DFT results

| compound | symmetry | measured | functional | remark | calculated VBM–CBM gap [eV] |
|---|---|---|---|---|---|
| CdZnSn2Sb4 | #82 | - | HSE06+D3 | - | 0.56 |
| high-BaSi2O5 | - | - | r2SCAN0 | - | 7.67 |
| BiInS3 | P21/m | BiInS3 (Pnma): band gap 1.3 eV (film, 500 nm, optical absorption) | vdW-DF-cx | - | 1.22 |
| titanite-type CaAlTaO5 | - | - | HSE06 hybrid DFT | - | 5.61 |
| Sr7SiN6 | Pbcn | - | HSE06 hybrid DFT | - | 2.20 |
| Cu2ZnSiTe2S2 | #42 | - | HSE06 hybrid DFT | - | 1.01 |
| LiNbO3-type MgSnO3 | - | MgSnO3 (phase not stated): optical gap 3.38 eV (film, direct allowed, spray-deposited from 1:1 Mg:Sn solution, annealed at 500 C, Tauc plot) | an optimally tuned hybrid with spin-orbit coupling | - | 5.07 |
| SrZn2(AsO4)2 | P21/c | - | HSE06 hybrid DFT | - | 5.10 |
| Ga7AlAs8 | #216 | - | HSE06 hybrid DFT | - | 1.46 |
| BaCdSbF | #129 | - | HSEsol | - | 0.84 |
| NdTa3O9 | P21/m | - | HSE06 hybrid DFT | 4f levels left out | 4.06 |
| Zn2PI | #122 | - | r2SCAN meta-GGA | - | 2.37 |